Calculated properties

## Mg5Zn2O7 (I4/mmm, tetragonal), external pressure of 5 GPa
HSE06+BSE results
E_b^exc of the direct-exciton ground state: 0.537 eV
lowest dipole-allowed exciton energy: 5.168 eV
refractive index at 589 nm including excitonic effects: 1.841

## Sc2CdGa (Fm-3m, cubic)
MACE-MPA-0 (machine-learned potential) results
min. optical phonon freq. at Γ (imag. as negative): 103.3 1/cm

## ordered Ba0.5Ca0.5Te (R3m, rhombohedral)
DD-RSH-CAM results
theoretical lowest direct bandgap: 3.190 eV

## ordered Zr0.5Ti0.5Se2 (P2/m, monoclinic), -1% strain applied along the [010] axis
rVV10 results
remark: without LO-TO splitting
highest-frequency Γ mode without LO–TO splitting: 267 1/cm

## KInCl4 (I-4, tetragonal)
GGA-PBEsol results
remark: without LO-TO splitting
highest-frequency Γ mode without LO–TO splitting: 317 1/cm

## LaRu2Si2B (P4/mmm, tetragonal)
PET-OMat-S (machine-learned potential) results
atomic volume: 16 A^3/atom

## La4Ag3Zn (P4/mmm), at 8 GPa
r²SCAN+SOC results
DOS near E_F (about ±0.2 eV): 0.942 states/eV per atom

## rock-salt AgCl (Fm-3m, cubic), uniaxial ε_[111] = +1.6%, ε_⊥ = 0
GGA-PBEsol results
min. optical phonon freq. at Γ (imag. as negative): 106.8 1/cm
mean high-frequency relative permittivity: 5.465
long-wavelength index of refraction (isotropic average): 2.338
birefringence (n_e − n_o): 0.013
experiment: unstrained AgCl (Fm-3m): electronic permittivity = 3.97, refractive index = 2.0622 (at 589.3 nm)

## ordered ZnS0.8Te0.2 (R3m, rhombohedral)
GGA-PBEsol results
remark: without LO-TO splitting
highest-frequency Γ mode without LO–TO splitting: 337 1/cm

## BeCu2Cl4 (I-42m, tetragonal), external pressure of 8 GPa
HSE results
theoretical lowest direct bandgap: 4.302 eV

## Pb2CdSnTe4 (R3m, rhombohedral)
TASK results
directionally averaged hole effective mass (harmonic mean): 0.269 m_e

## ordered SrScIn0.75Ga0.25 (I4mm, tetragonal), +2% strain applied along the [110] axis
optPBE-vdW results
atomic volume: 32 A^3/atom

## pyrite-type GeN2
AM05 results
atomic volume: 9 A^3/atom

## In2Ga5Sb4As3 (Cm, monoclinic)
PET-OMAD-S (machine-learned potential) results
isotropic shear modulus μ (Hill approximation): 26.56 GPa
Hill-averaged Young's modulus: 67.92 GPa
Hill-averaged Poisson ratio: 0.279
empirically predicted hardness H_V: 4.011 GPa
longitudinal sound velocity v_l (polycrystalline): 3.943 km/s
v_t (polycrystal): 2.184 km/s

## rock-salt CaTe (Fm-3m)
DFT-LDA results
Hill-averaged Poisson ratio: 0.243
longitudinal sound velocity v_l (polycrystalline): 4.194 km/s
v_t (polycrystal): 2.443 km/s
elastic-constant Debye temperature T_D: 259.3 K

## BaCF (C2/m, monoclinic)
BEEF-vdW results
atomic volume: 22 A^3/atom

## MoAl (Cmmm, orthorhombic), same cell size and shape as NbAl
WC+SOC results
DOS near E_F (about ±0.2 eV): 0.867 states/eV per atom
avg. Fermi velocity v_F: 5.385 10⁵ m/s

## AgAl2O3Cl (Cm, monoclinic)
r²SCAN results
mass density: 3.979 g cm⁻³
mean NN distance: 1.886 Å
cell parameter a: 10.62 Å
lattice constant b: 3.088 Å
cell length c: 6.305 Å
β (conventional cell): 97.79 degrees

## B4 MgS, wurtzite input cell
DFT-LDA results
atomic volume: 22 A^3/atom
experiment: MgS (Fm-3m): volume = 17.61 Å³/atom (diffraction)

## ordered Cd0.25Mg0.75S0.75Se0.25 (Pmm2, orthorhombic)
WC results
K_0: 57 GPa

## CrAl3Ga (R-3m, rhombohedral)
GGA-PBEsol results
remark: doubtful: the cell and its end members may not have kept one structure
E_mix (ref. CrGa4 and CrAl4, both Im-3m): -7.751 meV atom⁻¹

## Ta2RuAl3 (R-3m, rhombohedral)
GGA-PBEsol results
K_0: 192 GPa

## NaAlSe2O8 (C2/m)
SevenNet-0 (machine-learned potential) results
isotropic shear modulus μ (Hill approximation): 25.71 GPa
Hill-averaged Young's modulus: 61.63 GPa
Hill-averaged Poisson ratio: 0.199
longitudinal sound velocity v_l (polycrystalline): 4.466 km/s
v_t (polycrystal): 2.739 km/s
elastic-constant Debye temperature T_D: 377.4 K

## YCuSnS3 (Ama2, orthorhombic)
GGA-PBEsol results
heat of formation: -1.1 eV/atom